First-principles data

Compound	Symmetry	Case	Method	Remark	Result	observed
GeS4Sn	-	2D sheet, uniaxial strain εyy = -2%, y in-plane and ⊥ shortest lattice vector	WC	-	electron affinity 5.95 eV	-
cubic CdMg3O4	Pm-3m, #221	+2% (001) biaxial strain, out-of-plane dimension fixed	PBEsol	-	lowest zone-center optical phonon frequency (negative if imaginary) 132.3 cm^-1; mean electronic dielectric constant ε∞ 4.049; n_avg (long-wavelength limit, mean over directions) 2.012; extraordinary minus ordinary refractive index -0.009	-
rhombohedral CuInO3	R3m, #160	-	PBEsol	-	atomic volume 11.3 Å3/atom	-
trigonal CdMg2Se6Zn3	P3m1, #156	+1% (11-20) biaxial strain, out-of-plane dimension fixed	CHGNet 0.3.0+D3(BJ) (machine-learned potential)	-	E(ε) − E(0) 1.839 meV/atom; mean in-plane stress (negative in compression) 1.173 GPa	-
hexagonal silicon diselenide	P6_222, #180	-	PBEsol	-	atomic volume 31.4 Å3/atom	SiSe2 (Ibam): volume = 28.28 Å³/atom (diffraction)
Sc2Al3BN6	Cm	-	PBE	-	D_calc 3.369 g cm⁻³; average nearest-neighbour interatomic distance 1.828 Å; length of lattice vector a 11.22 Å; unit cell dimension b 3.174 Å; unit-cell parameter c 7.480 Å; lattice angle β of the conventional cell 100.4 °	-
rock-salt VN	Fm-3m	-	PBEsol	-	bulk modulus B 347 GPa	VN (B1, Fm-3m): bulk modulus = 268 GPa (film on MgO substrate)
elpasolite Cs2KInF6	Fm-3m	+3% shear strain between [110] and [001]	PET-MAD-S 1.6 (machine-learned potential)	-	E(ε) − E(0) 0.642 meV/atom; shear stress 0.356 GPa	-
Hf2Ag	I4/mmm	-	PET-OMAD-S (machine-learned potential)	-	atomic volume 19.9 Å3/atom	-
orthorhombic copper cobalt tin sulfide	Fmm2, #42	+2% axial strain in the [001] direction	PBEsol	-	length of lattice vector a 7.483 Å; unit cell dimension b 7.509 Å; unit-cell parameter c 10.70 Å; D_calc 4.784 g cm⁻³; average nearest-neighbour interatomic distance 2.260 Å; min. Co–1NN distance 2.214 Å	unstrained Cu2CoSnS4 (tetragonal, I-42m): density = 4.577 g/cm³ (calculated from lattice parameters, X-ray)
CaF2	Pnma	-	PBEsol	-	D_calc 3.545 g cm⁻³; average nearest-neighbour interatomic distance 2.299 Å; length of lattice vector a 5.904 Å; unit cell dimension b 3.564 Å; unit-cell parameter c 6.952 Å; d_min(Ca–any atom) 2.285 Å	a = 6.018, b = 3.614, c = 7.023 Å (single crystal, single-crystal X-ray diffraction, on the paper's own axes); CaF2 (Fm-3m): density = 3.18 g/cm³ (natural)
anatase TiO2	I41/amd	-1% uniaxial strain along [001]	GFN1-xTB (tight binding)	without LO-TO splitting	maximum zone-center phonon frequency (no LO-TO splitting) 533 cm^-1	unstrained TiO2 (anatase, I41/amd): highest zone-centre phonon = 639 cm⁻¹ (powder, Raman)
rhombohedral FeNi	R-3m, #166	-	PET-OMat-S (machine-learned potential)	-	atomic volume 11.2 Å3/atom	FeNi (P4/mmm): volume = 11.49 Å³/atom (diffraction)
monoclinic CdMgO3Zn	Cm, #8	+3% axial strain in the [001] direction	LDA	-	calculated smallest valence-to-conduction band gap at the same k-point 0.691 eV	-
AsF5	I4/m	at 0.5 GPa	HSE06@PBE	-	calculated smallest valence-to-conduction band gap at the same k-point 6.157 eV	-
Al2O3	Pna21	+2.4% biaxial strain in the (010) plane	r2SCAN	-	CBM effective mass 0.38 m0	-